Calculated properties

## B2 RuNb (space group #221)
SCAN results
mean atomic volume: 16 Å^3/atom
measured: volume = 16.14 Å³/atom (diffraction)